Compound  Space group  Case  Theory  Remark  Result  lab value
WMoSe2Te2  P3m1  -  HSE06  -  calculated largest energy gap near the Fermi level 0.972 eV; calculated electronic gap between occupied and empty levels 0.972 eV  -
Ga4Sb3Bi  Pmm2  -  PET-MAD-S 1.6 (machine-learned potential)  -  volume 29.7 Å^3/atom  -
CoAuC2Se2  Pc  (010) surface, 5.6 Å film  PBE  -  E_vac − E_VBM 4.56 eV  -
Ni2GeSi  -  (001)-oriented slab, thickness t ≈ 12 Å (ordered-cell indices), Ti substitution at the outermost Ge sites  PBEsol  -  density of states within about 0.2 eV of the Fermi energy 0.663 states/eV per atom  -
SiGe  P3m1  (11-20) surface, 4.0 Å film, hydrogen-capped  LDA  -  E_vac − E_VBM 5.09 eV  -
B2NP  R3m  (11-20) surface, 7.3 Å film  vdW-DF2  -  E_vac − E_CBM 4.77 eV  -
In4GaP3As2  P1  -  PBE  -  volume 26.4 Å^3/atom  -
pyrite PdSe2 (100)  -  film 12.4 angstroms in thickness  PBEsol  -  mean nearest-neighbour distance 2.458 Å; slab thickness d between the centres of the outermost atoms 10.84 Å; shortest interatomic distance d_min 2.399 Å  -
chalcostibite CuSbS2 (010)  -  film 9.6 angstroms in thickness  PBE  -  E_vac − E_VBM 5.03 eV  CuSbS2 (Pnma): ionisation energy 4.98 eV (XPS)
Al4PAs2Sb  P-42m  -  PBE  -  calculated largest energy gap near the Fermi level 0.648 eV; calculated electronic gap between occupied and empty levels 0.648 eV  -
In5P3As2 (11-20)  R3m  film 8.4 angstroms in thickness  PET-OMat-S (machine-learned potential)  -  surface energy σ 0.50 J m-2  -
Cd2SbPS6  Cm  -  HSEsol  -  calculated energy gap 2.23 eV  -
B11 TiCu (110)  -  film 4.4 angstroms in thickness  PBE  -  mean nearest-neighbour distance 2.509 Å; slab thickness d between the centres of the outermost atoms 2.259 Å; shortest interatomic distance d_min 2.509 Å  -
gamma′-NbCo3 (111)  -  film 12.4 angstroms in thickness  vdW-DF-cx  doubtful: it includes the strain energy of another functional's geometry  surface energy σ 3.30 J m-2  -
γ-Ge3N4  -  S-on-N substitution, 1/16 substitution  PET-OMat-S (machine-learned potential)  -  substitutional energy 1.62 eV  -
SrPb (010)  Cmcm  film 12.4 angstroms in thickness  PBE  -  surface energy σ 0.31 J m-2  -
NbVO5 (010)  Cm  film 9.2 angstroms in thickness  PBE0+D3(BJ)-ATM  -  E_vac − E_VBM 8.17 eV  -
Pt3PdBi3Sb5  P1  -  PBE  -  volume 24.6 Å^3/atom  -
Li2Ag2SO  Immm  -  PBE  -  directionally averaged hole effective mass (harmonic mean) 0.936 mₑ; arithmetic mean of the Voigt and Reuss shear moduli 9.41 GPa; Hill-averaged Young's modulus 26.41 GPa; highest Γ-point phonon frequency of the simulation cell 538.6 cm⁻¹; excess enthalpy over a mechanical mixture of I4/mmm LiAgO and I4/mmm LiAgS 17.74 meV/atom; ν (Hill average) 0.403  -
LiAg2 (001)  P2/m  film 6.9 angstroms in thickness  PBEsol  -  mean nearest-neighbour distance 2.805 Å; slab thickness d between the centres of the outermost atoms 4.736 Å; shortest interatomic distance d_min 2.804 Å  -
CaZrNP (11-20)  R3m  film 3.5 angstroms in thickness  PBE  -  E_vac − E_CBM 2.72 eV  -
WN  P63mc  (10-10) surface, 5.0 Å film  PBE  doubtful: it includes the strain energy of another functional's geometry  surface energy σ 1.06 J m-2  -
AuCuSn2  P-3m1  (10-10) surface, 11.0 Å film  optB88-vdW  doubtful: it includes the strain energy of another functional's geometry  surface energy σ 0.94 J m-2  -
Li3Cl2I (100)  I4/mmm  film 7.8 angstroms in thickness  PBEsol  -  mean nearest-neighbour distance 2.488 Å; slab thickness d between the centres of the outermost atoms 6.938 Å; shortest interatomic distance d_min 2.364 Å  -
BeAlB  -  (110)-oriented slab, t ≈ 9 Å, outermost Al atoms replaced with Zn  PBEsol  doubtful  density of states within about 0.2 eV of the Fermi energy 0.250 states/eV per atom  -
BaSrHf2O6 (100)  I-42m  film 11.6 angstroms in thickness  PBEsol  doubtful  calculated energy gap 3.71 eV  -
RuCo  R-3m  -  PBEsol  not the ground state; doubtful  net magnetic moment μ 0.44 μB/atom  -
VCoSi  F-43m  -  PBE  -  bulk elastic modulus 193 GPa  -
HfTiSi2 (010)  P21/m  film 7.4 angstroms in thickness  optB86b-vdW  doubtful: it includes the strain energy of another functional's geometry  surface energy σ 2.15 J m-2  -
BP  R-3m  (11-20) surface, 6.4 Å film  PBE  -  calculated Eg^dir 0.627 eV  BP (F-43m): smallest direct gap 4.25 eV (film, photo- and electroreflectance)
Sc2AlN3 (001)  Cmcm  film 8.7 angstroms in thickness  LDA  -  calculated Eg^dir 0.554 eV  -
La2CuAl7  P4mm  -  PBEsol  -  density of states within about 0.4 eV of the Fermi energy 0.382 states/eV per atom  -